First-principles data

r2SCAN-L predicts that sylvanite AgAuTe₄ has an atomic volume of 29.9 Å³/atom. Experiment gives it a volume of 27.81 Å³/atom (diffraction).
HSEsol predicts that chalcopyrite ZnSnP₂ has an atomic volume of 22.2 Å³/atom.
OFR2 predicts that β′-MgAg has an atomic volume of 17.5 Å³/atom. In experiments on it, the volume is 17.64 Å³/atom (diffraction).
r2SCAN+D3 gives Heusler Mn₂VAl (space group Fm3̄m, #225) an atomic volume of 13.6 Å³/atom.
rVV10 gives senarmontite (Sb₂O₃) an atomic volume of 17.7 Å³/atom. When it is measured, the volume is 17.17 Å³/atom (diffraction).
r2SCAN gives tetragonal Mn₃O₄ (space group I4₁/amd, #141) an atomic volume of 11.1 Å³/atom. When Mn3O4 (I41/amd) is measured, the volume is 11.22 Å³/atom (diffraction).
B3LYP predicts that monoclinic TaCl₅ (space group C2/m, #12) (remark: it relaxed far from the starting structure) has an atomic volume of 103.5 Å³/atom. Experimentally, it has a volume of 26.38 Å³/atom (193 K, diffraction).
LAK gives P2Se5 (space group P21/c) an atomic volume of 30.1 Å³/atom. Measurements on it find a volume of 26.97 Å³/atom (295 K, diffraction).
PBEsol gives AsI3 (space group R-3) (remark: it relaxed far from the starting structure) an atomic volume of 36.5 Å³/atom. In the lab, AsI3 (R-3) shows a volume of 40.19 Å³/atom (diffraction).
r2SCAN predicts that tetragonal AgAlTe₂ (space group I4̄2d, #122) has an atomic volume of 30.8 Å³/atom. Measurements on it find a volume of 29.31 Å³/atom (diffraction).
vdW-DF2 gives cubic PdIn (space group Pm3̄m, #221) an atomic volume of 20.3 Å³/atom.
MS2 predicts that B33 ZrPd has an atomic volume of 18.8 Å³/atom.
r2SCAN0 gives hexagonal PbFe₁₂O₁₉ (space group P6₃/mmc, #194) an atomic volume of 10.7 Å³/atom. As measured, it has a volume of 10.44 Å³/atom (diffraction).
r2SCAN predicts that Li3N (space group P6/mmm) has an atomic volume of 10.9 Å³/atom. Experiment gives it a volume of 11.36 Å³/atom (diffraction).
HSE06 gives L21 Pd₂ZrIn an atomic volume of 17.8 Å³/atom.
AM05 predicts that triclinic CsCuS₆ (space group P1̄, #2) (remark: it relaxed far from the starting structure) has an atomic volume of 37.7 Å³/atom. In the lab, CsCuS6 (P-1) shows a volume of 25.24 Å³/atom (diffraction).